{"formula": "orthorhombic TiSn2O6", "sg": "Cmm2", "xc": "HSE", "formation energy [eV/atom]": -2.17}
{"formula": "Cu4Mo5O17", "sg": "P-1", "case": "(001) surface", "xc": "r²SCAN", "surface energy [J/m2]": 0.42}
{"formula": "rhombohedral MoBO3", "sg": "R-3c", "xc": "r2SCAN+U", "formation energy [eV/atom]": -2.38}
{"formula": "monoclinic Ca2Y4NiGaGe4", "sg": "P2_1/m", "case": "(001) slab", "xc": "RPBE", "remark": "on (001), next to Ca, Ga, Ni and Y", "energy of N2's fragments side by side in RPBE [eV]": -2.42}
{"formula": "orthorhombic Y3Cu2Al9", "sg": "Immm", "case": "(011) slab", "xc": "r²SCAN", "work function [eV]": 4.12}
{"formula": "monoclinic cesium trichlorotitanate(III) (CsTiCl3)", "sg": "C2/m", "xc": "r2SCAN+U", "shear modulus [GPa]": 7, "Young's modulus [GPa]": 18}
{"formula": "BaBe2(PO4)2", "sg": "P-3", "xc": "r²SCAN", "formation energy [eV/atom]": -2.93}
{"formula": "hexagonal Be4Si3BC3N", "sg": "P6_3mc", "xc": "HSE", "computed least direct gap [eV]": 3.88}
{"formula": "tetragonal HfAu", "sg": "P4/nmm", "xc": "r²SCAN", "bulk modulus [GPa]": 153}
{"formula": "τ-manganese aluminum", "experimental value": "MnAl (L1_0, P4/mmm): saturation magnetisation = 0.704 T; MnAl (τ, P4/mmm): ordered moment = 1.94 μB (for Mn)", "xc": "r²SCAN", "largest atomic moment [μB]": 3.16, "magnetisation [T]": 0.00, "size of the spin polarisation at Fermi level [%]": 0.00, "lead of parallel spins over the best other order [meV per magnetic atom]": -48}
{"formula": "VMoC2", "sg": "P63/mmc", "xc": "r²SCAN", "volume [Å³/atom]": 9.6}
{"formula": "mullite-type Bi2Al4O9", "case": "(010) slab", "xc": "G0W0 from r2SCAN, with the vacuum from r2SCAN", "ionisation energy by G0W0 at the most stable face [eV]": 7.11, "electron affinity by G0W0 at the most stable face [eV]": 2.24}
{"formula": "Lu2ZrO5", "sg": "Cmcm", "xc": "r²SCAN", "electronic permittivity": 3.71, "lowest optical vibration at Γ [cm⁻¹]": 83, "highest vibration at Γ, with the longitudinal shift [cm⁻¹]": 775}
{"formula": "tetragonal Ti3Os2Cd2", "sg": "I4/mmm", "case": "(001) slab", "xc": "r²SCAN", "surface energy [J/m2]": 0.70}
{"formula": "orthorhombic lead(II) zirconate (PbZrO3)", "sg": "Amm2", "xc": "r²SCAN", "magnetic moment [μB/atom]": 0.00}
{"formula": "K3MoF6", "sg": "Ia-3", "xc": "r²SCAN", "computed band gap [eV]": 2.33}
{"formula": "trigonal bismuth vanadium tetraoxide (BiVO4)", "sg": "P3_221", "experimental value": "BiVO4 (Pbcn): volume = 13.51 Å³/atom (diffraction)", "xc": "r²SCAN", "volume [Å³/atom]": 17.7}
{"formula": "tetragonal Al5GeP4", "sg": "I-4m2", "case": "(101) slab", "xc": "GGA-PBEsol", "surface energy [J/m2]": 0.90}
{"formula": "rhombohedral Ca3MoO6", "sg": "R-3", "xc": "r2SCAN+U", "shear modulus [GPa]": 52, "Young's modulus [GPa]": 135}
{"formula": "Sr3LaAsSe3", "sg": "I-43m", "case": "neutral Se vacancy, Se-rich", "xc": "r2SCAN+rVV10", "formation energy [eV]": 5.04}
{"formula": "monoclinic Ag2Ga2Te3S", "sg": "C2", "case": "(20-1) slab", "xc": "r2SCAN+rVV10", "surface energy [J/m2]": 0.47}
{"formula": "tetragonal La4Si2O7Se3", "sg": "I4_1/amd", "experimental value": "density = 5.753 g/cm³ (tetragonal, calculated from X-ray cell)", "xc": "r²SCAN", "density [g/cm³]": 5.71, "energy above competing phases [meV/atom]": -6, "cohesive energy [eV/atom]": 6.44}
{"formula": "cubic TlRaBiTeO6", "sg": "F-43m", "xc": "G0W0 from r2SCAN (with r2SCAN's spin-orbit coupling added)", "computed least direct gap by G0W0 with spin-orbit coupling [eV]": 3.01, "computed excess of the least direct gap over the band gap by G0W0 with spin-orbit coupling [eV]": 0.37}
{"formula": "orthorhombic Hf10Ge4Si8SbTe", "sg": "Pmm2", "xc": "r²SCAN", "formation energy [eV/atom]": -0.70}